Computed values

formula  space group  functional  volume per atom [Å3/atom]  lab value
orthorhombic Nb-Ni compound NbNi3  Pmmn  PBEsol  11.9  volume = 12.32 Å³/atom (diffraction)